Computed values

* copper arsenide Cu5As (R32): SevenNet-l3i5 (machine-learned potential) bulk modulus 131 GPa
* lithium nickel hydride Li2NiH4 (I4/mmm): DFT (LDA) hole mass (harmonic mean over directions) 1.956 m_e
* cubic perovskite BaO3Zr, relaxed from orthorhombic Amm2: DFT-PBEsol density 6.240 g/cm³, mean distance to the nearest neighbour 2.269 Å, lattice constant a 4.191 Å, shortest distance from Zr to another atom 2.095 Å; vs measured: density = 6.26 g/cm³ (cubic, theoretical (X-ray) density), a = 4.195 Å (cubic perovskite, powder, XRD Rietveld refinement)
* sodium niobium oxide NaNbO3 (Pm-3m): DFT-PBE bulk modulus 182 GPa; vs measured: NaNbO3 (Pbcm): bulk modulus = 157.5 GPa (298 K)
* molybdenum selenide MoSe2, 2D form: DFT-PBE (remark: without LO-TO splitting) highest zone-center phonon frequency 343 cm-1
* magnesium tin oxide MgSnO2 (P4/nmm): rev-vdW-DF2 hole mass (harmonic mean over directions) 1.099 m_e
* strontium calcium vanadium oxide SrCaVO4 (I4mm): MACE-MPA-0 (machine-learned potential) bulk modulus 126 GPa
* TaWCN (P4/mmm): PET-OMat-S (machine-learned potential) formation energy -0.2 eV/atom
* Pt3Se5Te (Cm), -0.8% (010) biaxial strain: PBE+D3(BJ) volume 20 Å³/atom
* In6SSe3Te2 (Cm): r2SCAN+rVV10 hole mass (harmonic mean over directions) 0.245 m_e
* hafnium titanium tin oxide Hf2TiSnO8 (Immm), uniaxially strained by +1.5% along [010]: B3LYP computed smallest direct gap 3.754 eV
* magnesium zinc mercury telluride MgZnHgTe3 (C222): PET-MAD-S 1.6 (machine-learned potential) bulk modulus 41 GPa
* titanium vanadium silicide TiVSi2 (Cmmm): PET-OMat-S (machine-learned potential) formation energy -0.4 eV/atom
* gamma-CuI: GFN1-xTB (tight binding) volume 30 Å³/atom; vs measured: volume = 27.74 Å³/atom (diffraction)
* hafnium zirconium oxide HfZrO4 (I4_1/a): DFT-PBEsol volume 11 Å³/atom
* GeSi5W3 (Cm): PET-MAD-S 1.6 (machine-learned potential) bulk modulus 197 GPa
* α-BeCl2, +2% (100) biaxial strain: MACE-MPA-0+D3(BJ) (machine-learned potential) (remark: without LO-TO splitting) highest zone-center phonon frequency 663 cm-1
* hafnium zirconium titanium nitride HfZrTiN3 (P3m1): PET-OMat-S (machine-learned potential) (remark: without LO-TO splitting) highest zone-center phonon frequency 541 cm-1
* lead tantalum tin oxide Pb2TaSnO6 (P4/mmm): DFT-PBEsol volume 14 Å³/atom
* hcp Rh, at a pressure of 3 GPa: PET-OMat-S (machine-learned potential) volume 14 Å³/atom; vs measured: Rh (Fm-3m) at ambient pressure: volume = 13.75 Å³/atom (diffraction)
* V-Cr-Ga compound V3Cr3Ga2 (Pmm2): DFT-PBEsol computed band gap 0.0 eV
* SnSiO4 (Cmmm): DFT-PBEsol elastic Debye temperature 721.6 K
* lithium manganese iron oxide Li2MnFeO4 (P2): DFT-PBEsol largest spin moment on one atom 3.695 μB
* zirconium niobium silicide ZrNbSi2 (Pmc2_1): DFT-PBE density of states within about 0.2 eV of the Fermi level 0.457 states/eV per atom
* PbSi11 (Cm): PET-MAD-S 1.6 (machine-learned potential) shear modulus (Hill average) 48.30 GPa, Young's modulus (Hill average) 120.1 GPa, Poisson's ratio (Hill average) 0.244, longitudinal speed of sound in a polycrystal 6.556 km/s, transverse speed of sound in a polycrystal 3.817 km/s, elastic Debye temperature 453.0 K
* Fe-Co-Pt compound Fe2Co3Pt3 (P4mm), in the Fe2Co3Ni3 lattice: DFT-PBEsol mean distance to the nearest neighbour 2.371 Å, mean distance from the Pt site to its 12 nearest neighbours 2.526 Å
* In5GaN6 (P3m1): DFT-PBEsol lattice constant a 3.477 Å, lattice constant c 16.95 Å, density 6.807 g/cm³, mean distance to the nearest neighbour 2.099 Å
* Fe-Ni compound Fe2Ni (Fd-3m): MACE-MPA-0 (machine-learned potential) energy relative to the I4/mmm structure 193.6 meV/atom
* yttrium scandium gallium nitride Y2Sc2GaN5 (R3m), -3% (0001) biaxial strain, out-of-plane dimension fixed: DFT-PBEsol (remark: doubtful: the gap is so narrow that the bands may be inverted) mean electron effective mass 0.24 m_e
* H2Mg2O3, 2D form, strained +1.5% along both in-plane axes: DFT-PBEsol energy relative to the unstrained cell 2.562 meV/atom, mean in-plane stress, positive in tension 2.686 N/m
* Sr2MnSnO6 (I4/m): PBEsol+U largest spin moment on one atom 3.031 μB
* aluminum bismuth iron oxide AlBi2FeO6 (C2/m): DFT-PBEsol volume 11 Å³/atom